When B2 IrGa is calculated with LDA, the E_form is -0.42 eV per atom. In the lab, IrGa (Pm-3m) shows a formation enthalpy of -86.6 kJ/mol, or -0.4488 eV/atom (298 K, direct synthesis calorimetry).
When cubic ZnIn2S4 in Fd-3m, no. 227 is calculated with revPBE, the E_form is -0.57 eV per atom.
We ran GGA-PBE on tetragonal NbWCr2N2 in P4mm, no. 99 and found that its E_form is -0.46 eV per atom.
When PtNiSi2 in P4mm is calculated with MACE-MPA-0 (machine-learned potential), the E_form is -0.49 eV per atom.
When InGaAlN3 in P3m1 is calculated with PET-OMat-S (machine-learned potential), the E_form is -0.55 eV per atom.
We ran GGA-PBEsol on orthorhombic Ti3Ni3CdSi2 in Amm2, no. 38 and found that its E_form is -0.54 eV per atom.
When BGaAlSb3 in P3m1 is calculated with GGA-PBEsol, the E_form is 0.21 eV per atom.
We ran PET-OMAD-S (machine-learned potential) on GeSb2Se4 in R-3m (remark: doubtful: it relaxed to a cell whose proportions differ from the given one's by over 8%) and found that its E_form is -0.08 eV per atom.
We ran GGA-PBEsol on orthorhombic Ti4TaNbRu6 in Amm2, no. 38 and found that its E_form is -0.58 eV per atom.
When zinc-blende SiGe in F-43m is calculated with GGA-PBEsol, the E_form is 0.02 eV per atom.
When monoclinic In6Te5S in Cm, no. 8 is calculated with r²SCAN (remark: doubtful: it includes the strain energy of another functional's geometry), the E_form is -0.43 eV per atom.
When HfTiSi4 in Amm2 is calculated with GGA-PBE (remark: doubtful: it includes the strain energy of another functional's geometry), the E_form is -0.55 eV per atom.